Simulation summary

rhombohedral MgCu₄As₂ in R3̄m, No. 166 by DFT-r2SCAN => atomic volume 14.8 Å³ per atom
monoclinic KGe₂N₃ in C2/c, No. 15 by DFT-r2SCAN => atomic volume 13.8 Å³ per atom
KTiNbO5 in Pnma by r²SCAN+rVV10 => atomic volume 13.8 Å³ per atom
monoclinic K₂S₂O₅ in P2₁/m, No. 11 by DFT-r2SCAN => atomic volume 17.6 Å³ per atom; vs experimental value: volume = 17.50 Å³/atom (diffraction)
half-Heusler ThRhSb by optB86b-vdW => atomic volume 24.9 Å³ per atom
tetragonal CsCrCl₃ (cesium trichlorochromate(II)) in I4/mcm, No. 140 by r²SCAN+U+rVV10 => atomic volume 26.0 Å³ per atom; vs experimental value: CsCrCl3 (P63mc): volume = 28.38 Å³/atom (diffraction)
tetragonal RhPdPt₂ in P4/mmm, No. 123 by DFT-r2SCAN => atomic volume 14.8 Å³ per atom
trigonal NbPdP₈ in P3̄1c, No. 163 by DFT-PBEsol => atomic volume 15.5 Å³ per atom
cubic Sm₄MgCu in F4̄3m, No. 216 by DFT-r2SCAN => atomic volume 28.6 Å³ per atom
orthorhombic VCoP in Pnma, No. 62 by DFT-PBE => atomic volume 11.4 Å³ per atom
hexagonal Cr₂P (dichromium phosphide) in P6̄2m, No. 189 by DFT-r2SCAN => atomic volume 13.2 Å³ per atom; vs experimental value: Cr2P (Imm2): volume = 12.10 Å³/atom (diffraction)
rhombohedral Mg₂SBr₂ in R3̄m, No. 166 by r²SCAN+rVV10 => atomic volume 22.6 Å³ per atom
hexagonal EuAuSb in P6₃/mmc, No. 194 by DFT-PBE => atomic volume 27.1 Å³ per atom; vs experimental value: volume = 26.70 Å³/atom (diffraction)
CsMoCl4 in P4/mbm by r²SCAN+rVV10 => atomic volume 29.2 Å³ per atom
rhombohedral KLaO₂ in R3̄m, No. 166 by DFT-PBE => atomic volume 19.0 Å³ per atom; vs experimental value: volume = 18.49 Å³/atom (diffraction)
monoclinic EuSbO₄ in C2/c, No. 15 by DFT-r2SCAN => atomic volume 12.6 Å³ per atom
tetragonal Sr₂MnTiO₆ in P4/mmm, No. 123 by r²SCAN+U => atomic volume 11.4 Å³ per atom
emplectite (BiCuS₂) by HSE06+D3 => atomic volume 20.9 Å³ per atom; vs experimental value: volume = 21.81 Å³/atom (diffraction)
Rb2KFeF6 in Fm-3m by DFT-r2SCAN => atomic volume 17.4 Å³ per atom; vs experimental value: volume = 17.44 Å³/atom (293 K, diffraction)
cubic Os₂HfSi in Fm3̄m, No. 225 by DFT-r2SCAN => atomic volume 14.8 Å³ per atom
tetragonal La₂O₂Te (lanthanum oxytelluride) in I4/mmm, No. 139 by DFT-r2SCAN => atomic volume 22.5 Å³ per atom; vs experimental value: volume = 22.26 Å³/atom (diffraction)
UNSe in P4/nmm by DFT-PBE => atomic volume 17.1 Å³ per atom
Li10Be2O7 in P-1 by DFT-PBE => atomic volume 8.5 Å³ per atom
monoclinic ZrTi₃N₅ in Cm, No. 8 by DFT-r2SCAN => atomic volume 11.6 Å³ per atom
tetragonal SrPrVO₄ in I4mm, No. 107 by r²SCAN+U => atomic volume 13.4 Å³ per atom
LuCuSe2 in P2/m by r²SCAN+D4 => atomic volume 21.9 Å³ per atom
orthorhombic MgZn₃Te₄ in Pmn2₁, No. 31 by r²SCAN+rVV10 => atomic volume 29.4 Å³ per atom
VO(PO4) in C2 by r²SCAN+rVV10 => atomic volume 10.9 Å³ per atom; vs experimental value: VO(PO4) (Pnma): volume = 11.87 Å³/atom (diffraction)
rhombohedral MnHf(BO₃)₂ in R3̄, No. 148 by DFT-PBE => atomic volume 10.6 Å³ per atom
trigonal FeO₂ (iron dioxide) in P3̄1m, No. 162 by r²SCAN+U => atomic volume 9.7 Å³ per atom; vs experimental value: FeO2 (P1): volume = 14.21 Å³/atom (diffraction)
orthorhombic MgAlPS in Pca2₁, No. 29 by DFT-r2SCAN => atomic volume 21.6 Å³ per atom
tetragonal Fe₅CoB₂ in I4/mcm, No. 140 by DFT-r2SCAN => atomic volume 10.1 Å³ per atom